Calculated properties

SevenNet-0 (machine-learned potential) predicts that YSc$_{2}$InN$_{4}$ (space group P4/mmm) has a formation enthalpy of -1.32 eV atom⁻¹. PBE predicts that Rb$_{2}$NiTe$_{2}$ (space group Immm) (uniaxial [010] strain of +2%) has a computed band gap of 0.38 eV. PBEsol gives B$_{3}$PSb$_{2}$ (space group P3m1) ((0001) biaxial strain, ε = +1%) a hole eff. mass (directional harmonic avg.) of 0.227 mₑ, a strain energy E$_{s}$ of 2.803 meV/atom and an average in-plane stress (tensile positive) of 2.844 GPa. PBE+D3 gives Al2SeS (space group P-6m2) (remark: without LO-TO splitting) a highest-frequency Γ mode without LO–TO splitting of 482 cm^-1. PBEsol predicts that ThIrIn (space group P$\bar{6}$2m) has a lowest optical phonon frequency at Γ (imaginary shown as negative) of 74.00 cm^-1. PBE+D3(BJ) gives Mo4SSe7 (space group P3m1) (-2.4% biaxial strain in the (0001) plane) a computed band gap of 0.66 eV. PBEsol gives Y$_{2}$Sc$_{4}$GaN$_{7}$ (space group I4mm) a calculated density of 5.177 g/cm³, an avg. NN distance r$_{NN}$ of 2.170 Å, a unit cell dimension a of 3.234 Å, a length of lattice vector c of 32.23 Å and an average Ga-site bond length (6 nearest neighbors) of 2.302 Å. PBEsol predicts that In3Na5O4 (space group C2/m) has a calculated density of 4.207 g/cm³, an avg. NN distance r$_{NN}$ of 2.319 Å, a unit cell dimension a of 11.63 Å, a b of 6.402 Å, a length of lattice vector c of 6.458 Å and an angle between the a and c axes of the conventional cell of 120.8 deg. PBEsol predicts that L10 FeNi (space group P4/mmm) has a calculated density of 8.843 g/cm³, an avg. NN distance r$_{NN}$ of 2.467 Å, a unit cell dimension a of 2.467 Å, a length of lattice vector c of 3.534 Å and a minimum Ni–neighbor distance d$_{min}$ of 2.467 Å. Experimentally, it has a = 2.533, c = 3.582 Å (tetrataenite, tetraauricupride type, primitive tetragonal cell, Z=1). Experimentally, FeNi (tetrataenite, P4/mmm) has a density of 8.275 g/cm³ (calculated from cell). WC predicts that ordered KCl$_{0.6}$Br$_{0.4}$ (space group R$\bar{3}$m) (shear strain of +1.2% between the [0001] and [11$\bar{2}$0] directions) has a hole eff. mass (directional harmonic avg.) of 2.333 mₑ. PBEsol predicts that LiMnSeTe (space group Cm) (uniaxial [100] strain of +3%) has a DOS within ~0.4 eV of E$_{F}$ of 0.251 states/eV per atom, a largest single-site spin moment (m$_{max}$) of 3.893 μ_B and an axial stress under uniaxial loading (tensile positive) of 1.219 GPa. GW (G0W0@PBE) predicts that GaP (space group R$\bar{3}$m) (at 12 GPa) has a computed band gap of 1.10 eV. As measured, GaP (phase not stated) at ambient pressure has a band gap of 2.24 eV (indirect, fundamental absorption edge). PBEsol predicts that MnRuPtCo (space group P4mm) (remark: not the ground state) has a volume of 12.8 Å^3/atom. PBE predicts that SnC (space group F$\bar{4}$3m) (lattice fixed to that of WC) has an avg. NN distance r$_{NN}$ of 2.036 Å and an average Sn-site bond length (4 nearest neighbors) of 2.036 Å. PBEsol gives ordered Mg$_{0.25}$Zn$_{0.75}$O (space group I$\bar{4}$2m) ((001)-plane biaxial strain: +2.4%, cell clamped out of plane) a computed band gap of 1.15 eV. When Mg0.25Zn0.75O (alloy, wurtzite, P63mc) is measured, the band gap is 3.8 eV (film, 300 K, optical absorption). PBEsol gives Sn$_{2}$CGe (space group P$\bar{4}$m2) (at 6 GPa) a unit cell dimension a of 3.821 Å, a length of lattice vector c of 5.556 Å, a calculated density of 6.594 g/cm³, an avg. NN distance r$_{NN}$ of 2.299 Å, a d$_{min}$(Ge–first shell) of 2.513 Å and a longest Ge bond length in the first coordination shell of 2.513 Å. PBEsol gives Pr$_{2}$PdO$_{4}$ (space group I4/mmm) (remark: doubtful: the cells may be in different spin or electronic states, so their differences needn't come from the stated change) a DOS within ~0.2 eV of E$_{F}$ of 3.817 states/eV per atom. PBE predicts that Ni$_{3}$Cu (space group Cmmm) has a DOS within ~0.2 eV of E$_{F}$ of 1.278 states/eV per atom, a Fermi-surface average of v$_{F}$ of 2.734 10⁵ m/s, a near-E$_{F}$ spin polarization of -66.74 %, a largest single-site spin moment (m$_{max}$) of 0.613 μ_B and an E − E(R$\bar{3}$m) of 63.01 meV/atom. LDA predicts that 211 MAX phase Zr$_{2}$AlC ((0001) biaxial strain, ε = -1%) has a DOS within ~0.2 eV of E$_{F}$ of 0.347 states/eV per atom. SCAN gives Ti$_{3}$NbSi$_{8}$ (space group C222) (remark: doubtful: it includes the strain energy of another functional's geometry) a formation enthalpy of -0.52 eV atom⁻¹. PBE predicts that PtZrP$_{2}$ (space group P4/nmm) (remark: without LO-TO splitting) has a highest-frequency Γ mode without LO–TO splitting of 328 cm^-1. PBE predicts that ordered Cs$_{0.5}$K$_{0.5}$Br (space group P$\bar{3}$m1) has an average electron effective mass of 0.39 mₑ. MACE-MPA-0 (machine-learned potential) predicts that ScTi$_{3}$O$_{4}$ (space group Cmmm) (remark: without LO-TO splitting) has a highest-frequency Γ mode without LO–TO splitting of 410 cm^-1. HSE06+D3(BJ) gives Hf3TiO8 (space group Pmm2) a computed band gap of 4.19 eV. PBEsol gives Ba$_{2}$ZrSnO$_{6}$ (space group P4/mmm) a C$_{33}$ of 300.0 GPa, a C$_{44}$ of 89.08 GPa, a polycrystalline Poisson's ratio ν (Hill average) of 0.248, a polycrystalline longitudinal sound velocity of 6.529 km s⁻¹, an aggregate shear-wave velocity V$_{S}$ of 3.779 km s⁻¹ and an elastic Debye temperature θ$_{D}$ of 514.3 K. PBEsol predicts that KLaTi$_{2}$O$_{6}$ (space group Pmm2) (shear strain of +5.4% between the [001] and [010] directions) has an average electron effective mass of 0.61 mₑ. SevenNet-l3i5+D3(BJ) (machine-learned potential) gives cinnabar-type HgSe ((0001) biaxial strain, ε = +0.5%) a volume of 26.3 Å^3/atom. Experiment gives unstrained HgSe (F-43m) a volume of 28.15 Å³/atom (diffraction). PBEsol gives zinc-blende GaN (space group F-43m) (+0.8% biaxial strain in the (001) plane) a volume of 11.4 Å^3/atom. Experimentally, unstrained GaN (P63mc) has a volume of 11.52 Å³/atom (diffraction). Tersoff (force field) predicts that ordered Si$_{0.5}$Ge$_{0.5}$ (space group Pmma) ((001) biaxial strain, ε = +0.5%) has a lowest optical phonon frequency at Γ (imaginary shown as negative) of 179.0 cm^-1. PBEsol gives Zr$_{2}$Al (space group I4/mcm) ((001) biaxial strain, ε = +1.6%) a volume of 20.6 Å^3/atom. GFN1-xTB (tight binding) predicts that ordered Ga$_{0.2}$Al$_{0.8}$As (space group R3m) (uniaxial [0001] strain of +2.4%) has a strain energy E$_{s}$ of 3.776 meV/atom and an axial stress under uniaxial loading (tensile positive) of 2.284 GPa. r2SCAN+rVV10 gives ordered SnS$_{1.6}$Se$_{0.4}$ (space group P$\bar{3}$m1) (remark: doubtful: it includes the strain energy of another functional's geometry) a formation enthalpy of -0.54 eV atom⁻¹.